Simulation summary

PBE+D3(BJ) predicts that a sheet of TaTe2 (space group P63mc) (4 layers) has a mean distance to the closest neighbouring atom of 2.788 Å, a vertical height h between the lowest and highest atoms of 23.67 Å and an average layer spacing d_avg of 6.652 Å.
r²SCAN gives the neutral point defect V_{O} in IrO2 (space group P42/mnm) (24-atom cell, O-rich) a formation energy E_f of 3.69 eV.
As measured, SnS2 (P-3m1) has an electronic permittivity of 7.6 (in the basal plane) and a refractive index of 2.85 (at 589 nm, middle principal value). r²SCAN+D3(BJ)-ATM predicts that SnS2 (space group P42/nmc) has a direction-averaged optical dielectric constant of 5.710 and an isotropically averaged refractive index n(λ → ∞) of 2.390.
GGA-PBEsol predicts that the neutral point defect O_{i} in MnP2O6 (space group P-31m) (27-atom cell) has a net spin magnetization integrated over the cell of 15 Bohr magnetons and a maximum atom-resolved spin moment of 4.435 Bohr magnetons.
GGA-PBEsol gives the neutral point defect V_{S} in In2CS (space group P3m1) (36-atom cell) a mean outward displacement of first-shell atoms from the defect site of -0.150 Å and a largest displacement of a host atom of 0.286 Å.
LDA gives Mg4Se3Te (space group Cm) a conduction-band effective mass of 0.18 m0.
GGA-PBEsol predicts that the (010) surface of HfNb2CN2 (space group Imm2) (4.4 Å film) has an E_vac − E_F of 3.05 eV.
PET-OMat-S (machine-learned potential) gives Co6MoSi6 (space group P6/mmm) an atomic volume of 11.7 Å^3/atom.